Simulation summary

Compound & Symmetry & Case & Functional & Remark & Result & lab value \\
\hline
monoclinic Al1 In1 N8 Sc6 & #10 & +1% axial strain in the [010] direction & revPBE & - & theoretical electronic band gap 0.58 eV & - \\
trigonal C2 K2 Pt1 & #164 & - & PET-OMat-S (machine-learned potential) & - & softest optical mode frequency at q = 0 (negative if unstable) 46.46 cm^-1 & - \\
wurtzite AlSb & #186 & - & r2SCAN+rVV10 & without LO-TO splitting & maximum zone-center phonon frequency (no LO-TO splitting) 327 cm^-1 & AlSb (F-43m): highest zone-centre phonon = 319 cm⁻¹ (infrared reststrahlen reflectivity) \\
tetragonal Ag1 Au1 O1 & #123 & at a pressure of 2.5 GPa & PBE & - & DOS within ~0.2 eV of EF 0.233 states/eV per atom; avg. Fermi velocity vF 7.590 10⁵ m/s & - \\
KYCo2O6 & P4/mmm & - & MACE-MPA-0 (machine-learned potential) & - & isotropic shear modulus μ (Hill approximation) 58.08 GPa; isotropic Young's modulus in the Voigt–Reuss–Hill (VRH) scheme 153.4 GPa; elastic constant C11 195.3 GPa; elastic constant C12 79.10 GPa; elastic constant C13 125.8 GPa; elastic constant C33 283.7 GPa & - \\
trigonal As2 Ga3 P1 & #156 & (0001) in-plane biaxial strain of -0.75% & PBE & - & unit-cell edge length a 3.975 angstrom; c-axis length 9.841 angstrom; theoretical density 4.808 g cm⁻³; ⟨dNN⟩ 2.425 angstrom; distance from gallium to the closest atom in its first coordination shell 2.387 angstrom; maximum first-shell bond length around gallium 2.485 angstrom & - \\
orthorhombic Si2 Ta1 Zr1 & #25 & fixed TiTaSi2 cell & PBE & - & DOS within ~0.2 eV of EF 0.497 states/eV per atom & - \\
B1 NaH & - & - & HSE03 & - & theoretical electronic band gap 4.63 eV & - \\
Mg2SnGeO6 & R3 & - & LAK & doubtful: it includes the strain energy of another functional's geometry & E_f -2.40 eV/atom & - \\
hexagonal Re1 S8 Ti2 W1 & #187 & - & PBE+D3(BJ) & - & largest atomic spin magnetic moment 0.369 μ_B & - \\
PdNiAs & P-62m & +3.6% uniaxial strain along [11-20] & PBE & - & unit-cell edge length a 6.244 angstrom; c-axis length 3.722 angstrom; theoretical density 9.304 g cm⁻³; ⟨dNN⟩ 2.445 angstrom; distance from palladium to the closest atom in its first coordination shell 2.543 angstrom; maximum first-shell bond length around palladium 3.384 angstrom & unstrained PdNiAs (majakite): density = 10.42 g/cm³ (X-ray density) \\
CdZnSSe & Pmm2 & +0.75% biaxial strain in the (100) plane & Stillinger-Weber (force field) & - & energy relative to the unstrained structure 1.044 meV atom⁻¹; direction-averaged in-plane stress σip (positive for tension) 0.934 GPa & - \\
diamond cubic Si & - & - & PBE & - & atomic volume 20.4 Å³ per atom & volume = 20.02 Å³/atom (300 K, diffraction) \\
tetragonal Al1 N4 Sc2 Y1 & #119 & - & PBEsol & - & unit-cell edge length a 4.544 angstrom; c-axis length 8.903 angstrom; theoretical density 4.731 g cm⁻³; ⟨dNN⟩ 2.175 angstrom; distance from scandium to the closest atom in its first coordination shell 2.155 angstrom; maximum first-shell bond length around scandium 2.321 angstrom & - \\
spinel MnIn2O4 & - & (001) in-plane biaxial strain of -1.5% & PBE & - & softest optical mode frequency at q = 0 (negative if unstable) 76.05 cm^-1 & - \\
monoclinic As3 Cd2 I1 & #15 & (001) in-plane biaxial strain of +3% & PBEsol & - & electron effective mass 0.28 m_e & - \\
tetragonal Ca1 I1 N1 Na2 & #123 & uniaxial ε_[100] = +3%, ε⊥ = 0 & PET-OMat-S (machine-learned potential) & - & energy relative to the unstrained structure 3.048 meV atom⁻¹; axial stress under uniaxial loading (tensile positive) 1.332 GPa & - \\
orthorhombic Ca4 Mn5 P5 & #38 & - & PBE & - & atomic volume 18.3 Å³ per atom & - \\
tetragonal Hf1 O6 Pb2 Zr1 & #123 & - & PBE & - & atomic volume 14.5 Å³ per atom & - \\
B2NSb & P3m1 & - & PBEsol & - & DOS within ~0.2 eV of EF 0.242 states/eV per atom; avg. Fermi velocity vF 4.339 10⁵ m/s & - \\
VMoN2 & P4/mmm & - & PBEsol & doubtful & avg. Fermi velocity vF 3.919 10⁵ m/s & - \\
SbNbC2 & P63mc & on the lattice of SbVC2 & LDA & - & theoretical electronic band gap 0.00 eV & - \\
trigonal Ni2 Pd1 & #164 & - & EAM (force field) & - & softest optical mode frequency at q = 0 (negative if unstable) 83.86 cm^-1 & - \\
orthorhombic Pt1 Si1 Zr1 & #62 & +3% biaxial (001) strain at constant perpendicular cell length & PBEsol & - & energy relative to the unstrained structure 37.50 meV atom⁻¹; direction-averaged in-plane stress σip (positive for tension) 11.58 GPa & - \\
cubic ZrO2 & #225 & at a pressure of 6 GPa & PET-OMat-S (machine-learned potential) & - & softest optical mode frequency at q = 0 (negative if unstable) 252.8 cm^-1 & - \\
In3AsSb2 & Imm2 & +1.5% uniaxial strain along [100], other dimensions held & PBEsol & - & softest optical mode frequency at q = 0 (negative if unstable) 33.70 cm^-1 & - \\
orthorhombic Cl5 Cu6 I1 & #65 & - & PET-OMat-S (machine-learned potential) & - & atomic volume 18.1 Å³ per atom & - \\
trigonal Al1 In2 N3 & #164 & fixed AlSc2N3 cell & PBE & without LO-TO splitting & maximum zone-center phonon frequency (no LO-TO splitting) 660 cm^-1 & - \\
tetragonal Hf1 O2 Pb1 S1 & #123 & - & PBEsol & - & theoretical electronic band gap 1.39 eV & - \\
SnGe2N4 & Pm & -0.75% uniaxial strain along [100] & MACE-MPA-0 (machine-learned potential) & - & energy relative to the unstrained structure 0.245 meV atom⁻¹; axial stress under uniaxial loading (tensile positive) -0.739 GPa & - \\
cubic Cs1 F3 Tl1 & #225 & (001) in-plane biaxial strain of +2% & RPBE & - & theoretical smallest valence-to-conduction band gap at the same k-point 2.474 eV & - \\
orthorhombic Mo1 Re1 S8 W2 & #25 & - & GFN1-xTB (tight binding) & doubtful: it relaxed to a cell whose proportions differ from the given one's by over 8% & softest optical mode frequency at q = 0 (negative if unstable) 20.39 cm^-1 & - \\